{"formula": "RbRaF6", "sg": "Pm-3", "xc": "DFT-HSE06", "formation energy [eV/atom]": -1.7}
{"formula": "Pb₂MnTeO₆", "sg": "No. 225", "xc": "DFT-HSE06", "remark": "not the ground state", "largest spin moment on one atom [μB]": 4.397}
{"formula": "yttrium pentaphosphide", "sg": "No. 11", "case": "+0.8% uniaxial deformation along [010]", "xc": "DFT-r2SCAN", "calculated smallest direct gap [eV]": 0.968}
{"formula": "RbCa2Cl5", "sg": "Immm", "case": "at 4.5 GPa", "xc": "LDA (VWN)", "calculated smallest direct gap [eV]": 4.404}
{"formula": "2H-tungsten(IV) sulfide", "sg": "No. 194", "case": "+3.38% shear deformation between [11-20] and [0001]", "xc": "rVV10", "energy relative to the unstrained cell [meV/atom]": 0.923, "shear stress [GPa]": 0.451}
{"formula": "Sr2PdPtAs2", "sg": "Pc", "xc": "DFT-HSE06", "remark": "without LO-TO splitting", "highest zone-center phonon [cm-1]": 218}
{"formula": "LiZrNO", "sg": "No. 187", "xc": "r²SCAN50", "calculated band gap [eV]": 5.5}
{"formula": "BaPb₃Se₄", "sg": "No. 65", "xc": "DFT-HSE06", "formation energy [eV/atom]": -1.0}
{"formula": "hexagonal Ni₃Sn", "xc": "MS0", "calculated band gap [eV]": 0.0, "measured": "band gap = 0 eV (metallic, no gap)"}
{"formula": "NbIrCo", "sg": "No. 194", "case": "+1.2% uniaxial deformation along [11-20]", "xc": "LDA (VWN)", "density of states within about 0.2 eV of the Fermi level [states/eV per atom]": 0.798}
{"formula": "NbWAl", "sg": "Cmcm", "xc": "DFT-HSE06", "calculated band gap [eV]": 0.0}
{"formula": "LuHfNO₂", "sg": "No. 24", "xc": "r²SCANh", "calculated smallest direct gap [eV]": 4.173}
{"formula": "RhAlBr₆", "sg": "No. 5", "case": "keeping the RhAlCl₆ lattice", "xc": "DFT-r2SCAN", "calculated smallest direct gap [eV]": 1.852}
{"formula": "Zr₂HfIn₃", "sg": "No. 123", "xc": "r²SCAN+SOC", "formation energy [eV/atom]": -0.4}
{"formula": "hafnium tungstate", "sg": "No. 164", "case": "(0001) biaxial strain, ε = -1.6%", "xc": "r²SCAN+D3(BJ)", "volume [Å³/atom]": 16}
{"formula": "NaBaLaCl₆", "sg": "No. 143", "xc": "MACE-MPA-0 (machine-learned potential)", "formation energy [eV/atom]": -2.5}
{"formula": "Ba₃NiO₄", "sg": "No. 167", "case": "-1.2% uniaxial deformation along [11-20]", "xc": "DFT-r2SCAN", "remark": "without LO-TO splitting", "highest zone-center phonon [cm-1]": 615}
{"formula": "CaH₂CdO₂Cl₂", "sg": "No. 156", "xc": "BEEF-vdW", "remark": "doubtful", "hole mass (harmonic mean over directions) [m_e]": 1.702}
{"formula": "ScNbMoGa", "sg": "P4mm", "case": "+0.5% biaxial strain in the (110) plane", "xc": "HISS", "remark": "without LO-TO splitting", "highest zone-center phonon [cm-1]": 290}
{"formula": "AgBSe₂", "sg": "No. 9", "case": "P = 4 GPa", "xc": "DFT-r2SCAN", "remark": "doubtful: this method may have relaxed the cell to another structure than the given one", "static dielectric constant": 10}
{"formula": "Hg₂SeS", "sg": "No. 1", "xc": "rVV10", "highest zone-centre vibration of the computed cell [cm⁻¹]": 301.0, "energy of mixing from HgSe and HgS in the P3221 structure [meV/atom]": 5.932}
{"formula": "Heusler TaCo₂Al", "xc": "RPA@PBEsol", "remark": "doubtful: it includes the strain energy of another functional's geometry", "formation energy [eV/atom]": -0.4}
{"formula": "B2 PdAl", "sg": "Pm-3m", "xc": "DFT (LDA)", "formation energy [eV/atom]": -0.9, "measured": "PdAl (phase not stated): formation enthalpy = -185 kJ/mol, or -0.958 eV/atom"}
{"formula": "Zn₅SnSi", "sg": "No. 123", "case": "keeping the Pd₅SnSi lattice", "xc": "DFT-HSE06", "calculated band gap [eV]": 0.0}
{"formula": "Ta2Pt", "sg": "P4/nmm", "xc": "DFT-HSE06", "calculated band gap [eV]": 0.0}
{"formula": "Ta₃Mg", "sg": "No. 123", "xc": "DFT-PBEsol", "calculated band gap [eV]": 0.0}
{"formula": "dilithium peroxide", "sg": "No. 12", "case": "-3.6% [010] uniaxial strain, lateral dimensions fixed", "xc": "SCAN", "energy relative to the unstrained cell [meV/atom]": 5.673, "uniaxial stress, positive in tension [GPa]": -5.087}
{"formula": "MgPtCuGa", "sg": "F-43m", "xc": "optPBE-vdW", "elastic constant C44 [GPa]": 58.23, "Poisson's ratio (Hill average)": 0.406}
{"formula": "SiGe", "sg": "No. 164", "case": "(0001) biaxial strain, ε = -0.75%", "xc": "DFT-HSE06", "calculated band gap [eV]": 0.7, "measured": "Si0.5Ge0.5 (alloy, amorphous): optical gap = 1.45 eV (film, hydrogenated a-Si,Ge:H, about 50 at.% Ge, glow discharge, Tauc plot)"}
{"formula": "Ag2CdGeS4", "sg": "I-4", "case": "+2.25% biaxial strain in the (001) plane, other dimensions held", "xc": "MACE-MPA-0 (machine-learned potential)", "energy relative to the unstrained cell [meV/atom]": 7.622, "mean in-plane stress, positive in tension [GPa]": 2.190}
{"formula": "cadmium gallium oxide", "sg": "No. 111", "case": "(001) biaxial strain, ε = +2.4%", "xc": "r²SCAN0", "calculated smallest direct gap [eV]": 4.088, "measured": "unstrained CdGa2O4 (Fd-3m): band gap = 3.5 eV (powder, diffuse reflectance)"}
{"formula": "Cs₂TiSe₃", "sg": "No. 63", "xc": "DFT-PBEsol", "remark": "without LO-TO splitting", "highest zone-center phonon [cm-1]": 352}